Computed values

Crystal; Symmetry; Case; expt.; Functional; Remark; Mean atomic volume [Å³ per atom]
Li2TaNbO6; R-3; +0.75% uniaxial strain along [0001]; -; SevenNet-l3i5 (machine-learned potential); -; 11.1
YReOs2Si2; #65; -; -; optB86b-vdW; -; 16.4
L12 PdCu3; Pm-3m; started as Pm-3m; volume 12.56 Å³/atom (diffraction); GGA-PBE; -; 12.9
body-centered cubic tantalum metal; -; -; volume 18.01 Å³/atom (diffraction); r²SCAN; -; 18.1
ZrNiAl; #189; -4.5% biaxial strain in the (0001) plane; -; GGA-PBEsol; -; 15.4
AlBAs2; #164; -; -; LDA; -; 17.0
BaZnF4; R-3m; -; BaZnF4 (Cmc21): volume 14.83 Å³/atom (150 K, diffraction); PET-MAD-S 1.6 (machine-learned potential); -; 14.9
AgTlSTe; #1; -; -; PET-OMat-S (machine-learned potential); -; 31.1
BaAg2SnTe4; Cmm2; at 4 GPa; -; PET-OMat-S (machine-learned potential); -; 30.1
TiWTa2; #12; C2/m order with 67% unlike pairs; -; PET-OMAD-S (machine-learned potential); -; 16.7
Cs2AgInBr3Cl3; #42; -; -; GGA-PBEsol; -; 30.3
Co3Bi2P2; C2/m; -; -; MACE-MPA-0 (machine-learned potential); -; 16.9
ordered Hg0.25Zn0.75Se; #156; -; -; GGA-PBEsol; -; 23.9
Si4CSn3; #6; -; -; r2SCAN+rVV10; -; 21.8
rutile germania; -; -2.4% uniaxial strain along [001]; unstrained GeO2 (P42/mnm): volume 9.23 Å³/atom (diffraction); PET-OMAD-S (machine-learned potential); -; 9.4
SiMoN2H4; #38; -; -; rev-vdW-DF2; -; 10.8
Sc2Zr2O7; #227; -; -; GGA-PBEsol; -; 11.9
niobium subcarbide (Nb2C); #227; -; -; PET-OMAD-S (machine-learned potential); -; 14.0
CdHgAsCl; #156; at 0.5 GPa; -; revPBE+D3(BJ); -; 29.5
RuVO4; #65; -1% biaxial strain in the (001) plane; -; PBEsol+U; -; 9.9
hcp Ru; P63/mmc; -; volume 13.57 Å³/atom (diffraction); r²SCAN; -; 13.6
α-sodium metaaluminate; #166; -1% uniaxial strain along [1-100]; -; GGA-PBEsol; -; 9.4
TaMo2CrN4; #156; -; -; GGA-PBEsol; doubtful; 9.6
ordered Hg0.25Zn0.75Te; #156; -; -; optB88-vdW; -; 31.8
In3AlP2As2; #38; Amm2 order with 42% unlike pairs; -; r²SCAN; -; 25.6
NaAgSe; #129; +0.75% biaxial strain in the (001) plane; -; MACE-MPA-0 (machine-learned potential); -; 22.5
HfGeO4; P-4m2; at 3 GPa; HfGeO4 (I41/a) at ambient pressure: volume 10.34 Å³/atom (diffraction); LDA; -; 9.9
HfTi6C7; #166; at 4 GPa; -; GFN1-xTB (tight binding); -; 9.9
Fe5Co4Pt; #123; -; -; r²SCAN; -; 12.0
ordered Al0.5Ga0.5N; #166; -; -; r²SCAN; -; 8.8
Sn3SiSe8; P-3m1; -; -; PBE+D3(BJ); -; 24.4
Mg2Zn4Se3Te3; #156; -; -; GGA-PBEsol; -; 26.5